First-principles data

With DFT (r2SCAN), we obtain for Cr₂Sc₂Ge₂C [#12] a volume of 15.3 Å³ per atom.

With r2SCAN+rVV10, we obtain for TlAtCl4 [Fddd] a volume of 32.6 Å³ per atom.

Calculations on RePOCl₈ [#62] with r2SCAN+rVV10 yield a volume of 24.6 Å³ per atom. Measurements on RePOCl8 (Pnma) find a volume of 25.68 Å³/atom (diffraction).

With DFT (r2SCAN), we obtain for Cs3OsO5 [Cmcm] a volume of 21.6 Å³ per atom.

With DFT (r2SCAN), we obtain for NbO₂ [#61] a volume of 10.9 Å³ per atom. Experimentally, NbO2 (I41/a) has a volume of 11.72 Å³/atom (diffraction).

Calculations on Ba₃NCl₃ [#12] with r2SCAN+rVV10 yield a volume of 31.9 Å³ per atom.

Calculations on TaTlS₃ [#62] with DFT (r2SCAN) yield a volume of 23.8 Å³ per atom. Experimentally, it has a volume of 22.97 Å³/atom (diffraction).

Calculations on Ga₄Ru₄La₃ [#217] with DFT (r2SCAN) yield a volume of 20.7 Å³ per atom.

Calculations on SnPt₂Sr₂ [#71] with DFT (r2SCAN) yield a volume of 25.1 Å³ per atom.

With r2SCAN+rVV10, we obtain for CrRb₂Se₃ [#63] a volume of 30.2 Å³ per atom.

With r2SCAN+rVV10, we obtain for GaLa₃Se₆ [#36] a volume of 29.2 Å³ per atom.

With DFT (r2SCAN), we obtain for Al₂Y₃ [#140] a volume of 26.5 Å³ per atom.

Calculations on CuZrY [#129] with DFT (r2SCAN) yield a volume of 22.6 Å³ per atom.

With DFT (r2SCAN), we obtain for SrIrGa5 [P4/mmm] a volume of 19.5 Å³ per atom.

Calculations on Pd₂HfSc [#123] with DFT (r2SCAN) yield a volume of 18.0 Å³ per atom.

Calculations on Co₃Hf₂Sc [#123] with DFT (r2SCAN) yield a volume of 15.8 Å³ per atom.